DFT results

PBE+D3(BJ) predicts that trigonal PtS2 (P-3m1, #164) (remark: without LO-TO splitting) has a highest optical phonon frequency at Γ of 332 cm^-1. Measurements on PtS2 (P-3m1) find a highest zone-centre phonon of 343 cm⁻¹ (film, Raman). GW (G₀W₀@LDA) gives rutile GeO2 (P42/mnm, #136) (at 5 GPa) a theoretical VBM–CBM gap of 3.99 eV. When GeO2 (rutile, P42/mnm) at ambient pressure is measured, the band gap is 4.68 eV. GGA-PBE predicts that ScGa2AlO6 (R3) (R3 order with 50% unlike pairs) has a configurational energy relative to the ordered R3 structure containing 46% unlike pairs of -0.293 meV atom⁻¹. PBE+D3(BJ) gives Zr2SSeTe2 (P3m1) a D(E) averaged from about 0.2 eV below to about 0.2 eV above EF of 0.225 states/eV per atom. GGA-PBE predicts that trigonal KEuPt2As2 (P-3m1, #164) has a theoretical VBM–CBM gap of 0.00 eV. SevenNet-l3i5 (machine-learned potential) predicts that rhombohedral VNbC2 (R-3m, #166) has an atomic volume of 10.3 A^3/atom. WC predicts that rhombohedral Ti8C5 (R-3m, #166) (remark: doubtful: the average over energy may be far from the value at the Fermi level itself, and can even change the other way) has a D(E) averaged from about 0.4 eV below to about 0.4 eV above EF of 0.506 states/eV per atom. MACE-MPA-0 (machine-learned potential) predicts that monoclinic Hf3Zr3N4O6 (Cm, #8) (+2.25% shear strain between [001] and [100]) has a strain energy of 1.686 meV atom⁻¹ and a shearing stress of 1.660 GPa. r²SCAN+rVV10 predicts that tetragonal SrFe2ZrO6 (P4/mmm, #123) has a D(E) averaged from about 0.2 eV below to about 0.2 eV above EF of 0.458 states/eV per atom, a spin polarization near EF of -57.84 % and a highest spin moment of any atom of 3.095 μ_B. PW91 gives orthorhombic Zr3WRu2Si3 (Amm2, #38) a D(E) averaged from about 0.2 eV below to about 0.2 eV above EF of 0.392 states/eV per atom. GGA-PBE predicts that orthorhombic TbIrSi2 (Immm, #71) (-1% uniaxial strain along [100]) has a net magnetic moment μ of 1.50 μB/atom. RPBE gives trigonal NbSi5C3Ge3 (P3m1, #156) (+3.6% biaxial strain in the (0001) plane) a D(E) averaged from about 0.4 eV below to about 0.4 eV above EF of 0.269 states/eV per atom. GGA-PBEsol gives Ba2CuTeSe6 (I4/m) a formation enthalpy of -0.83 eV atom⁻¹. GGA-PBEsol predicts that tetragonal BaSrTi2O6 (P4/mmm, #123) (+1.5% biaxial strain in the (001) plane) has an atomic volume of 12.5 A^3/atom. PET-OMat-S (machine-learned potential) gives HP3-SiS2 (+0.75% biaxial strain in the (001) plane) (remark: without LO-TO splitting) a highest optical phonon frequency at Γ of 527 cm^-1. As measured, unstrained SiS2 (bulk chain structure of edge-sharing tetrahedra, Ibam) has a highest zone-centre phonon of 630 cm⁻¹ (Raman). GW (G₀W₀@LDA) predicts that cubic AgTaO3 (Pm-3m, #221) has a theoretical VBM–CBM gap of 2.84 eV.